Benchmark for C18H12AuS12 (P-1)

### Volume
| source | value | notes |
|---|---|---|
| measured | 12.71 Å³/atom | 9 K, diffraction |
| measured | 13.08 Å³/atom | 300 K, diffraction |
| LDA | 11.57 Å³/atom | calculated |
| r²SCAN+D3(BJ) | 12.71 Å³/atom | calculated |
| HSE06+D3(BJ) | 12.56 Å³/atom | calculated |
| r²SCAN+rVV10 | 12.63 Å³/atom | calculated |
| rVV10 | 12.84 Å³/atom | calculated |